Computed values

Mn2GeO4 in Pnma was studied in r²SCAN+U, where its bulk modulus B_0 equals 121 GPa. In the lab, it shows a bulk modulus of 123 GPa (olivine, powder, 300 K, high-pressure synchrotron x-ray diffraction). CaH in P4/nmm was studied in rev-vdW-DF2, where its mean atomic volume equals 20 A^3/atom. Zn7Hg24AgSe32 in I-42m was studied in r²SCAN+rVV10, where its bulk modulus B_0 equals 56 GPa. Within r2SCAN, GaMg3N in Pm-3m is found to have a formation energy of -0.5 eV per atom. Within r2SCAN, the (101) surface plane of GaSrAs in Pnma is found to have a r2SCAN molecular adsorption energy of H2 of -0.09 eV. W2Bi2O9 in Pbcn was studied in HSE06, where its calculated band gap equals 3.6 eV. As measured, W2Bi2O9 (aurivillius-like) has a band gap of 3.0 eV. Within r²SCAN+rVV10, the (011) surface of Ge(TeO3)2 in P21/c (atoms: as cut) is found to have a semilocal ionisation potential IP = E_vac − E_V of 9.78 eV and an electron affinity (semilocal DFT) of 5.39 eV. Within r²SCAN+rVV10, cryolite-type sodium hexafluoroindate is found to have a bulk modulus B_0 of 50 GPa. Within r2SCAN, Nb3NiSe6 in P6322 is found to have a formation energy of -0.9 eV per atom. Within r²SCAN+rVV10, In2RhNd in Cmcm is found to have a D_calc of 8.90 g cm⁻³, an energy relative to competing phases of -29 meV atom⁻¹ and a DOS at E_F of 0.53 per eV per atom. Within r2SCAN, Sn16Cu47Mn in Cm (remark: the magnetic order is undecided) is found to have a highest magnetic moment on any atom of 3.83 μ_B, a net magnetization of 0.05 T, an absolute spin polarisation at the Fermi level of 2 % and a min(E_non-FM) − E_FM of 1 meV per magnetic atom. Within r2SCAN, Ni2Mo4N in Fd-3m is found to have a net magnetization of 0.0 Bohr magnetons per atom. Within r2SCAN, the (311) surface plane of Pd3Se4 in Fd-3m is found to have a specific surface energy of 0.6 J/m². Within r²SCAN+rVV10, Mo3InSe3 in P63/m is found to have a formation energy of -0.5 eV per atom. Within HSE06, SnBe15Ge16P32 in P-4 is found to have a calculated band gap of 0.0 eV. The (100) surface of Mn3Al2Ge in Cmmm was studied in r2SCAN, where its work function equals 4.5 eV. InGe2Sb in I-42d was studied in r²SCAN+rVV10, where its bulk modulus B_0 equals 53 GPa. Within r2SCAN, the (011) surface plane of orthorhombic dichromium boride is found to have a specific surface energy of 3.1 J/m². KNO2 in P21/c was studied in r2SCAN, where its net magnetization equals 0.0 Bohr magnetons per atom. BeAg2SiTe4 in I-4 was studied in the study of doping limits (r²SCAN, against HSE06's band edges), where its E_CBM − E_pin for n-type doping equals 0.96 eV, its p-type doping limit relative to the valence band maximum equals -0.12 eV and its larger of the n-type and p-type doping limits equals 0.96 eV. Within r²SCAN, without spin-orbit coupling, over all directions, GaScO3 in C2/m is found to have a CBM effective mass of 0.49 m0. Within r²SCAN+U+rVV10, Mn2Ge3O8 in C2/m is found to have a mean atomic volume of 11 A^3/atom. The (001) surface of ZrTi4N in C2/c was studied in r2SCAN, where its specific surface energy equals 2.4 J/m². Within HSE06, a neutral vacancy on the O sublattice in AlSmGe2O7 in P21/c (oxygen chemical potential at its upper limit) is found to have a ΔE_f of 3.4 eV.